crystal	space group	experiment	theory	result
monoclinic Th₂Na₃KTe₆	C2/m	-	r²SCAN+rVV10	average Bader volume of K 20.7 Å³; average Bader volume of Na 10.6 Å³; average Bader volume of Th 24.4 Å³; average Bader volume of Te 51.8 Å³
tetragonal PdRuSc₄	P4/mmm	-	r2SCAN	ωp 2.81 eV; √⟨v_F²⟩ 2.82 ×10⁵ m/s; ρ0λ product 21.0 ×10⁻¹⁶ Ω m²; lowest free-carrier plasma energy 1.45 eV; largest principal value of ωp 3.28 eV; figure of merit ρλ along the optimal transport axis 15.8 ×10⁻¹⁶ Ω m²
monoclinic Sc₆As₂P₃S	C2/m	-	r2SCAN	C11 217 GPa; C12 39.6 GPa; C13 43.0 GPa; C22 188 GPa; C23 71.1 GPa; C33 183 GPa
tetragonal In₂ZnZr	P4/mmm	-	r2SCAN	unscreened Drude plasma frequency ħω_p 5.27 eV; lowest plasmon energy 13.20 eV; solar absorptance at zero transmittance 45 %; daylight transmittance of a 10 nm film 14 %; spectral width of the indefinite-permittivity range 0.00 eV; mean interband ε″ (800–2500 nm) 12
Sr4Ca	C2/m	-	r2SCAN	C46 2.5 GPa
hexagonal ScFeO₃	P6₃/mmc	ScFeO3 (R3c): ordered moment = 3.71 μB (for Fe, 5 K, neutron powder diffraction)	HSE06	maximum absolute local magnetic moment on Fe (atomic-sphere integration) 3.86 μ_B
monoclinic NpUK₂S₄	P2/m	-	r²SCAN+rVV10	formation energy per atom -1.86 eV atom⁻¹
hexagonal Pt₆Pd₂Co	P6̄m2	-	r2SCAN	dNN(Co–Pt) 2.60 Å; distance between nearest platinum atoms 2.61 Å; distance between nearest palladium atoms 2.72 Å
monoclinic AgCaSbTe₃	P2₁/m	-	r²SCAN+rVV10	occupied Te 5s band center relative to the valence band maximum -11.03 eV; 5p-projected electron count per Te site in the occupied bands 4.7; occupied Te 5p band center relative to the valence band maximum -2.47 eV
rhombohedral Co₂Fe₅	R3̄m	-	r2SCAN	formation energy per atom -0.15 eV atom⁻¹
monoclinic ThSO₇Te	P2₁/c	-	r2SCAN	average Bader volume of Th 16.8 Å³; average Bader volume of Te 21.4 Å³; average Bader volume of S 3.4 Å³; average Bader volume of O 14.8 Å³
triclinic C₂H₅N₁₁O₂	P1̄	-	r²SCAN+rVV10	ΔE_hull 477 meV atom⁻¹; E_coh per atom 4.19 eV atom⁻¹; volumetric mass density 1.79 g cm⁻³